Calculated properties

r2SCAN + SOC gives HfFeAl (space group Imma, No. 74) a spin contribution to the magnetization of 0.35 T. r2SCAN + SOC predicts that Fe2Co3Si (space group Cmmm) has a spin contribution to the magnetization of 1.86 T. r2SCAN + SOC gives Mn3Ni20P6 (space group Fm-3m, No. 225) a spin contribution to the magnetization of 0.52 T. r2SCAN + SOC gives ScCo4In (space group F-43m) a spin contribution to the magnetization of 0.91 T. r2SCAN + SOC predicts that Co4MnSe8 (space group F-43m, No. 216) has a spin contribution to the magnetization of 0.14 T. r2SCAN + SOC predicts that Mn4CrS8 (space group R-3m) has a spin contribution to the magnetization of 0.88 T. r2SCAN + SOC predicts that Heusler Rh2MnSi has a spin contribution to the magnetization of 1.10 T. r2SCAN + SOC predicts that B2 NiZn has a spin contribution to the magnetization of 0.09 T. r2SCAN + SOC gives MnCrO4 (space group Cmcm) a spin contribution to the magnetization of 0.77 T. When Mn0.5Cr0.5O2 (alloy, orthorhombically distorted rutile, CaCl2 type, Pnnm) is measured, the saturation moment per atom is 0.107 μB. r2SCAN + SOC gives SrNbF6 (space group R-3m, No. 166) a spin contribution to the magnetization of 0.07 T. r2SCAN + SOC predicts that MnCo3C (space group Pm-3m, No. 221) has a spin contribution to the magnetization of 1.70 T. r2SCAN + SOC predicts that ZnCr2Te4 (space group Fd-3m, No. 227) has a spin contribution to the magnetization of 0.38 T. r2SCAN + SOC gives L12 Fe3Ge a spin contribution to the magnetization of 1.85 T. In experiments on it, the saturation moment per atom is 1.65 μB (cubic). r2SCAN + SOC gives Co24Pt5 (space group I-43m, No. 217) a spin contribution to the magnetization of 1.62 T. r2SCAN + SOC predicts that ZrCo4Al (space group F-43m, No. 216) has a spin contribution to the magnetization of 0.80 T. r2SCAN + SOC gives TiFeCo2 (space group P4/mmm, No. 123) a spin contribution to the magnetization of 1.32 T. r2SCAN + SOC predicts that Cr2MnFe (space group Pmmm) has a spin contribution to the magnetization of 0.71 T. r2SCAN + SOC predicts that Ni7As (space group Fm-3m, No. 225) has a spin contribution to the magnetization of 0.53 T. r2SCAN + SOC gives L12 Ni3Pd a spin contribution to the magnetization of 0.68 T. As measured, Ni0.75Pd0.25 (alloy, Fm-3m) has a saturation moment per atom of 0.59 μB. r2SCAN + SOC gives MnNi4Au (space group F-43m, No. 216) a spin contribution to the magnetization of 0.96 T. r2SCAN + SOC predicts that EuMgF4 (space group Cmcm, No. 63) has a spin contribution to the magnetization of 1.01 T. r2SCAN + SOC predicts that RbEuSb (space group P4/nmm, No. 129) has a spin contribution to the magnetization of 0.63 T. r2SCAN + SOC gives MnNi9Sn2 (space group P4/mmm, No. 123) a spin contribution to the magnetization of 0.54 T. r2SCAN + SOC gives Mo3Co3C (space group Fd-3m, No. 227) a spin contribution to the magnetization of 0.80 T.